Computed values

1. CoIr2Al3 [P-3m1]: MACE-MPA-0 (machine-learned potential) VRH shear modulus G 103.7 GPa, Young's modulus E in the Hill approximation 269.9 GPa, ω_max(Γ) of the simulation cell 328.6 cm^-1, E_mix (ref. CoAl and IrAl, both Pm-3m) 8.072 meV per atom, νH 0.302, polycrystalline longitudinal sound velocity 5.754 km s⁻¹
2. β-Sn3N4(0001) surface, thickness t = 6.9 Å: DFT-PBE EA 5.53 eV
3. Nb2SSe3 [P3m1], neutral Nb vacancy (next to 3 S and 3 Se), 24-atom cell: PBE+D3(BJ) mean radial displacement of the defect's first coordination shell (positive outward) 0.057 Å, maximum change in position of a host atom 0.189 Å
4. TaWGeSi3(010) surface [Amm2, orthorhombic], thickness t = 9.2 Å: DFT-PBE work function φ 4.43 eV
5. Au3Cu(110) surface [P4/mmm, tetragonal], thickness t = 4.1 Å: rev-vdW-DF2 calculated electronic band gap 0.00 eV; vs expt.: bulk Au3Cu (ordered L1_2, Pm-3m): band gap 0 eV (metallic, no gap)
6. NaH2As3O9 [P-1], neutral As vacancy (site 1 of 3), 30-atom cell: DFT-PBEsol (remark: doubtful) maximum local spin moment 0.829 μ_B
7. HfTiN2Cl2 [Pmm2, orthorhombic], neutral vacant Cl site (next to 2 Ti), calculated in a cell of 24 atoms: PBE+D3(BJ) (remark: doubtful: the moment doesn't fit the electron count, so bands are partly filled on this k-mesh) net μ_spin per cell 0.778 μ_B, maximum local spin moment 0.147 μ_B
8. PdNiSi2 [P2_1/m, monoclinic]: DFT-PBE ΔEf -0.50 eV atom⁻¹
9. ordered Cd0.5Hg0.5Cl2 [C2/m, monoclinic]: PBE+D3(BJ) ΔEf -0.96 eV atom⁻¹
10. In2GaAsSb2(11-20) surface [P3m1, trigonal], thickness t = 4.4 Å: DFT-PBE (remark: doubtful: it includes the strain energy of another functional's geometry) surface energy per unit area 0.30 J/m2
11. GaAl2Sb3 [P3m1, trigonal]: PET-MAD-S 1.6 (machine-learned potential) ΔEf -0.25 eV atom⁻¹
12. GaS, As substituting for S in a sheet, 1 in 18: MACE-MPA-0 (machine-learned potential) ΔE_sub 1.56 eV
13. ordered ZnS0.5Te0.5(11-20) surface [P3m1, trigonal], thickness t = 4.0 Å: DFT-PBEsol EA 2.96 eV
14. KAgO [I4/mmm]: DFT-PBEsol cell volume per atom 21.6 Å³ per atom; vs expt.: volume 22.40 Å³/atom (diffraction)
15. ordered InSe0.5S0.5 [R3m, rhombohedral], two-dimensional (2D) nanosheet, 4-layer slab: r²SCAN+D4 (remark: doubtful) EA 4.91 eV
16. LaYAl2O6 [P4/mmm, tetragonal]: DFT-PBEsol E_mix (ref. LaAlO3 and YAlO3, both Pm-3m) 3.898 meV per atom
17. GdScSi2(010) surface [Amm2, orthorhombic], thickness t = 8.3 Å: PET-OMat-S (machine-learned potential) surface energy per unit area 1.35 J/m2
18. ScCd3 [P63/mmc], W substituting for Sc, 1 in 6: DFT-PBE average DOS within approximately ±0.4 eV of the Fermi level 0.543 states/eV per atom
19. Ga5AlAs6 [P3m1, trigonal], neutral F interstitial, 36-atom host supercell, chemical potentials taken from the elemental phases: DFT-PBE (remark: doubtful) formation energy E_f -2.43 eV
20. HfTi4N5 [Immm], (001) surface, 15.1 Å film: DFT-PBEsol average DOS within approximately ±0.2 eV of the Fermi level 0.449 states/eV per atom
21. Ti3W3Al2C4 [P-3m1, trigonal], neutral vacant W site (3-fold site), 48-atom host supercell, chemical potentials taken from the elemental phases: DFT-PBE formation energy E_f 2.44 eV
22. CuAu-ordered InGaSb2 [P-4m2]: DFT-PBE density 5.351 g cm⁻³, nearest-neighbor distance averaged over all atoms 2.754 Å, mean nearest-neighbour (NN) distance of indium for a coordination number of 4 2.848 Å, mean nearest-neighbour (NN) distance of gallium for a coordination number of 4 2.722 Å
23. Pr [P6_3/mmc, hexagonal]: MACE-MPA-0 (machine-learned potential) cell volume per atom 36.7 Å³ per atom; vs expt.: Pr (Fm-3m): volume 34.37 Å³/atom (diffraction)
24. ordered Si0.5Ge0.5 [Imm2, orthorhombic], P-on-Ge substitution, biaxial ε∥ = -1.2% on (110), doping level 1/16: DFT-PBE lattice constant a 3.921 Å, unit cell dimension b 3.987 Å, c-axis length 5.545 Å, average distance from the dopant site to its 4 nearest neighbors 2.359 Å, relative change in mean atomic volume -0.086 %